| Formula | Space group | System | Method | Result | experimental value |
|---|---|---|---|---|---|
| InGa3NAs3 | Pm | +2% biaxial strain in the (010) plane | AM05 | density of states within about 0.2 eV of the Fermi level 0.070 states/eV per atom | - |
| MnCu2SnTe3Se | Cm | at the lattice parameters of MgCu2SnTe3Se | HSE06 | net moment 0.6 μB per atom | - |
| Ba2ZrSnO6 | Fm-3m | - | GW (G₀W₀@r2SCAN) | computed smallest direct gap 6.231 eV | BaZr0.5Sn0.5O3 (alloy, Pm-3m): band gap = 4.2 eV (UV-vis diffuse reflectance at room temperature) |
| Cd5Cu | P-3m1 | - | optPBE-vdW | volume 21 Å³ per atom | - |